First-principles data

Ni-Cu-Sn compound NiCu$_{5}$Sn$_{2}$ [Pmm2, no. 25] by SevenNet-l3i5 (machine-learned potential) → atomic volume 14.1 Å3/atom
Ga2AlP3 [C222] by DFT-r2SCAN → formation energy from the elements -0.59 eV/atom
copper titanium oxide (CuTiO$_{3}$) [Pnma, no. 62] by DFT-PBEsol → net magnetic moment μ 0.20 Bohr magnetons per atom
BiSbW [I4/mmm, no. 139], +1.6% uniaxial strain along [001], other dimensions held by vdW-DF-C09 → N(E) within ~0.2 eV of E$_{F}$ 0.441 states/eV per atom
tungsten molybdenum sulfide (WMoS$_{6}$) [P3m1, no. 156] by PET-OMAD-S (machine-learned potential) → atomic volume 25.9 Å3/atom
magnesium cadmium mercury selenide (Mg$_{2}$CdHgSe$_{4}$) [I$\bar{4}$2m, no. 121] by DFT (LDA) → Voigt–Reuss–Hill shear modulus 13.44 GPa, Hill-averaged Young's modulus 37.25 GPa, c$_{11}$ 67.35 GPa, c$_{12}$ 51.21 GPa, c$_{13}$ 48.82 GPa
fcc Fe [Fm$\bar{3}$m, no. 225], -1.5% uniaxial strain along [110], other dimensions held by AM05 → N(E) within ~0.2 eV of E$_{F}$ 1.846 states/eV per atom, average Fermi velocity 3.204 10⁵ m/s, spin polarisation in the vicinity of the Fermi level 26.42 %, maximum site-projected spin moment 1.207 Bohr magnetons; vs experimental value: unstrained Fe (fcc, Fm-3m): ordered moment = 0.7 μB (for Fe, metastable fcc phase)
PbZrO3 [Amm2] by vdW-DF → atomic volume 15.5 Å3/atom; vs experimental value: volume = 14.36 Å³/atom (diffraction)
A15 Cr$_{3}$Rh, +4.5% shear strain between [110] and [001] by DFT-HSE06 → N(E) within ~0.2 eV of E$_{F}$ 0.838 states/eV per atom, ΔE vs. the undeformed cell 4.060 meV atom⁻¹, shear stress 2.410 GPa
Co-Pt-Cu compound CoPt$_{2}$Cu$_{2}$ [P$\bar{3}$m1, no. 164], +2.4% uniaxial strain along [0001] by DFT-r2SCAN → N(E) within ~0.2 eV of E$_{F}$ 0.670 states/eV per atom, spin polarisation in the vicinity of the Fermi level -49.39 %, maximum site-projected spin moment 2.085 Bohr magnetons, ΔE vs. the undeformed cell 6.016 meV atom⁻¹, tension-positive uniaxial stress 6.167 GPa
Ti-Ni-Au compound TiNi$_{4}$Au [F$\bar{4}$3m, no. 216] by MACE-MPA-0 (machine-learned potential) → formation energy from the elements -0.29 eV/atom
Cu$_{3}$S$_{3}$TaTe [R3m, no. 160] by DFT (LDA) → formation energy from the elements -0.59 eV/atom
Zr3S4Te2 [C2/m] by HSE06+D3(BJ) → calculated band gap 0.00 eV
Sr-Ag-Sn compound SrAgSn [P$\bar{6}$2m, no. 189] by PET-MAD-S 1.6 (machine-learned potential) → formation energy from the elements -0.47 eV/atom
Pt-Rh-Ni-Al compound PtRhNiAl$_{3}$ [P4mm, no. 99], -2.4% uniaxial strain along [110] by PBEsol+DMFT → largest long-lived d-shell local moment in the paramagnetic state 0.035 Bohr magnetons, largest instantaneous d-shell moment m$_{inst}$ 1.107 Bohr magnetons, quasiparticle mass renormalization 1.067
zirconium oxide (Zr$_{3}$O) [P$\bar{3}$1c, no. 163] by DFT-r2SCAN → atomic volume 18.0 Å3/atom; vs experimental value: Zr3O (R-3c): volume = 17.83 Å³/atom (diffraction)
BrH$_{3}$Yb$_{2}$ [P$\bar{3}$m1, no. 164] by DFT-r2SCAN → average electron effective mass 0.42 m0
GeO$_{5}$Sc$_{2}$ [C2/c, no. 15], -1% uniaxial strain along [010] by DFT-PBEsol → frequency of the lowest Γ-point optical mode (negative values denote imaginary frequencies) 90.96 cm-1, direction-averaged optical dielectric constant 3.992, isotropically averaged refractive index n(λ → ∞) 1.998
anti-CdCl2-type Cs2O [R-3m], -1.5% biaxial strain in the (0001) plane by PBE0@PBE → calculated direct band gap 3.638 eV; vs experimental value: unstrained Cs2O (R-3m): smallest direct gap = 2.2 eV (powder, 4.2 K, optical absorption)
WAu4 [I4/m] by EAM (force field) → atomic volume 17.4 Å3/atom
CaHMgP [R$\bar{3}$m, no. 166], +2% biaxial strain in the (0001) plane, other dimensions held by DD-PBE0 → calculated direct band gap 3.201 eV
Cd$_{2}$MgS$_{2}$Se [Imm2, no. 44] by DFT-r2SCAN → formation energy from the elements -1.04 eV/atom
cobalt nickel platinum germanide (CoNi$_{3}$PtGe) [P3m1, no. 156] by DFT-r2SCAN → calculated band gap 0.00 eV
Ni-Cu-Al compound Ni$_{2}$CuAl$_{5}$ [Imm2, no. 44] by rMS-RPBEl (remark: doubtful: it includes the strain energy of another functional's geometry) → formation energy from the elements -0.27 eV/atom